Calculated properties

Within DFT-r2SCAN, AgPdSe2 [R-3m] is found to have a shear modulus of 21.7 GPa, an E-modulus of 60.0 GPa, a Poisson's ratio of 0.38, a density of 7.90 g/cm^3, a B of 86.5 GPa and a universal elastic anisotropy index of 1.2.

Y5Rh15B4 [P4/mmm] was studied in DFT-r2SCAN, where its shear modulus equals 83.4 GPa, its E-modulus equals 218 GPa, its Poisson's ratio equals 0.31, its density equals 9.49 g/cm^3, its B equals 191 GPa and its universal elastic anisotropy index equals 0.16.

Sr2PtZn2 [C2/m] was studied in DFT-r2SCAN, where its shear modulus equals 16.3 GPa, its E-modulus equals 43.1 GPa, its Poisson's ratio equals 0.32, its density equals 6.28 g/cm^3, its B equals 38.6 GPa and its universal elastic anisotropy index equals 0.39.

Within r2SCAN+U, LaCuMgFeO6 [Pc] is found to have a shear modulus of 55.0 GPa, an E-modulus of 144 GPa, a Poisson's ratio of 0.31, a density of 5.69 g/cm^3, a B of 111 GPa and a universal elastic anisotropy index of 1.2.

Within DFT-r2SCAN, PdCu4Al2 [I4/mmm] is found to have a shear modulus of 47.1 GPa, an E-modulus of 128 GPa, a Poisson's ratio of 0.36, a density of 7.78 g/cm^3, a B of 158 GPa and a universal elastic anisotropy index of 7.9.

Within r2SCAN+U, CrF3 [Fd-3m] is found to have a shear modulus of 43.0 GPa, an E-modulus of 105 GPa, a Poisson's ratio of 0.22, a density of 2.75 g/cm^3, a B of 62.7 GPa and a universal elastic anisotropy index of 0.17. Experiment gives CrF3 (R-3c) a density of 3.8 g/cm³ (288 to 298 K) and a bulk modulus of 29.2 GPa (high-pressure neutron powder diffraction).

TiPd5 [Cmmm] was studied in DFT-r2SCAN, where its shear modulus equals 70.3 GPa, its E-modulus equals 188 GPa, its Poisson's ratio equals 0.33, its density equals 10.8 g/cm^3, its B equals 188 GPa and its universal elastic anisotropy index equals 0.92.

MnAu6Al [I4/mmm] was studied in DFT-r2SCAN, where its shear modulus equals 20.1 GPa, its E-modulus equals 57.6 GPa, its Poisson's ratio equals 0.43, its density equals 15.6 g/cm^3, its B equals 142 GPa and its universal elastic anisotropy index equals 22.

BiGaCr2S6 [P2_1/m] was studied in DFT-r2SCAN, where its shear modulus equals 32.0 GPa, its E-modulus equals 79.5 GPa, its Poisson's ratio equals 0.24, its density equals 4.64 g/cm^3, its B equals 49.8 GPa and its universal elastic anisotropy index equals 0.70.

Within DFT-r2SCAN, Sc2Hf2BiSb [I4mm] is found to have a shear modulus of 41.6 GPa, an E-modulus of 108 GPa, a Poisson's ratio of 0.30, a density of 9.25 g/cm^3, a B of 88.9 GPa and a universal elastic anisotropy index of 0.57.

Within DFT-r2SCAN, V5GaB2 [I4/mcm] is found to have a shear modulus of 156 GPa, an E-modulus of 376 GPa, a Poisson's ratio of 0.21, a density of 6.29 g/cm^3, a B of 215 GPa and a universal elastic anisotropy index of 0.09.

Within DFT-r2SCAN, Y2PdAg3 [Pmm2] is found to have a shear modulus of 9.5 GPa, an E-modulus of 27.3 GPa, a Poisson's ratio of 0.44, a density of 7.79 g/cm^3, a B of 69.8 GPa and a universal elastic anisotropy index of 26.

diamond (C) was studied in DFT-r2SCAN, where its shear modulus equals 548 GPa, its E-modulus equals 1171 GPa, its Poisson's ratio equals 0.07, its density equals 3.54 g/cm^3, its B equals 451 GPa and its universal elastic anisotropy index equals 0.03. Measurements on it find a shear modulus of 532.6 GPa (diamond, single crystal, GHz-ultrasonic interferometry), a Young's modulus of 1143 GPa (diamond, polycrystal, 300 K, CVD diamond), a Poisson's ratio of 0.0691 (diamond, single crystal, average over directions), a density of 3.52 g/cm³ (diamond, natural) and a bulk modulus of 442 GPa (diamond, isothermal).

Within r2SCAN+U, FeTiAsO6 [P-31c] is found to have a shear modulus of 102 GPa, an E-modulus of 261 GPa, a Poisson's ratio of 0.28, a density of 5.05 g/cm^3, a B of 196 GPa and a universal elastic anisotropy index of 0.11.

RuRh3Pt4 [C2/m] was studied in DFT-r2SCAN, where its shear modulus equals 120 GPa, its E-modulus equals 316 GPa, its Poisson's ratio equals 0.31, its density equals 17.1 g/cm^3, its B equals 284 GPa and its universal elastic anisotropy index equals 0.27.

Within r2SCAN+rVV10, Rb3As [P6_3/mmc] is found to have a shear modulus of 6.0 GPa, an E-modulus of 15.7 GPa, a Poisson's ratio of 0.30, a density of 3.30 g/cm^3, a B of 13.4 GPa and a universal elastic anisotropy index of 0.93.

CaAgBi [P6_3mc] was studied in r2SCAN+rVV10, where its shear modulus equals 28.2 GPa, its E-modulus equals 71.8 GPa, its Poisson's ratio equals 0.27, its density equals 7.57 g/cm^3, its B equals 51.4 GPa and its universal elastic anisotropy index equals 0.24.

TiPSe [Immm] was studied in DFT-r2SCAN, where its shear modulus equals 87.5 GPa, its E-modulus equals 211 GPa, its Poisson's ratio equals 0.20, its density equals 5.25 g/cm^3, its B equals 117 GPa and its universal elastic anisotropy index equals 0.33.

Within DFT-r2SCAN, Sc6Pd5Bi [Immm] is found to have a shear modulus of 32.1 GPa, an E-modulus of 87.4 GPa, a Poisson's ratio of 0.36, a density of 7.36 g/cm^3, a B of 104 GPa and a universal elastic anisotropy index of 0.16.

Sr3Al2TaO9 [P-3m1] was studied in DFT-r2SCAN, where its shear modulus equals 109 GPa, its E-modulus equals 272 GPa, its Poisson's ratio equals 0.25, its density equals 6.15 g/cm^3, its B equals 180 GPa and its universal elastic anisotropy index equals 0.09.

Within r2SCAN+rVV10, SrInSe2 [P4/mmm] is found to have a shear modulus of 21.5 GPa, an E-modulus of 56.4 GPa, a Poisson's ratio of 0.31, a density of 5.37 g/cm^3, a B of 50.8 GPa and a universal elastic anisotropy index of 1.0.

Within DFT-r2SCAN, La5Sn3As [P63/mcm] is found to have a shear modulus of 28.8 GPa, an E-modulus of 73.0 GPa, a Poisson's ratio of 0.27, a density of 6.33 g/cm^3, a B of 50.4 GPa and a universal elastic anisotropy index of 0.56.

Zr3ZnAl2 [P4/mmm] was studied in DFT-r2SCAN, where its shear modulus equals 42.4 GPa, its E-modulus equals 112 GPa, its Poisson's ratio equals 0.33, its density equals 5.75 g/cm^3, its B equals 108 GPa and its universal elastic anisotropy index equals 3.0.

Within DFT-r2SCAN, K2Ru(NO)(NO2)2Cl3 [P2_1/m] is found to have a shear modulus of 6.6 GPa, an E-modulus of 17.5 GPa, a Poisson's ratio of 0.32, a density of 2.55 g/cm^3, a B of 14.5 GPa and a universal elastic anisotropy index of 2.4.

Within DFT-r2SCAN, NiCuZn5 [P4/mmm] is found to have a shear modulus of 28.1 GPa, an E-modulus of 77.7 GPa, a Poisson's ratio of 0.38, a density of 7.73 g/cm^3, a B of 111 GPa and a universal elastic anisotropy index of 6.8.

VRh4Pt2 [C2/m] was studied in DFT-r2SCAN, where its shear modulus equals 140 GPa, its E-modulus equals 359 GPa, its Poisson's ratio equals 0.28, its density equals 14.4 g/cm^3, its B equals 275 GPa and its universal elastic anisotropy index equals 0.40.

Within DFT-r2SCAN, LaY2Ni4Al2 [C2/m] is found to have a shear modulus of 33.2 GPa, an E-modulus of 89.1 GPa, a Poisson's ratio of 0.34, a density of 6.01 g/cm^3, a B of 94.9 GPa and a universal elastic anisotropy index of 1.0.

Within r2SCAN+U, Ag2NiMnO4 [P2/m] is found to have a shear modulus of 44.2 GPa, an E-modulus of 121 GPa, a Poisson's ratio of 0.37, a density of 6.93 g/cm^3, a B of 147 GPa and a universal elastic anisotropy index of 6.4.

Sc4AsTe3 [I4/mmm] was studied in DFT-r2SCAN, where its shear modulus equals 38.5 GPa, its E-modulus equals 97.3 GPa, its Poisson's ratio equals 0.26, its density equals 5.42 g/cm^3, its B equals 68.1 GPa and its universal elastic anisotropy index equals 1.1.

LiIO4 [P21/c] was studied in DFT-r2SCAN, where its shear modulus equals 16.0 GPa, its E-modulus equals 40.5 GPa, its Poisson's ratio equals 0.27, its density equals 3.80 g/cm^3, its B equals 28.6 GPa and its universal elastic anisotropy index equals 0.47.

Within DFT-r2SCAN, CuSc2InS4 [Cmcm] is found to have a shear modulus of 35.2 GPa, an E-modulus of 88.9 GPa, a Poisson's ratio of 0.26, a density of 4.08 g/cm^3, a B of 62.1 GPa and a universal elastic anisotropy index of 0.24.

Sr10Bi4O3 [I4/mmm] was studied in r2SCAN+rVV10, where its shear modulus equals 21.9 GPa, its E-modulus equals 55.5 GPa, its Poisson's ratio equals 0.27, its density equals 5.94 g/cm^3, its B equals 38.1 GPa and its universal elastic anisotropy index equals 0.92.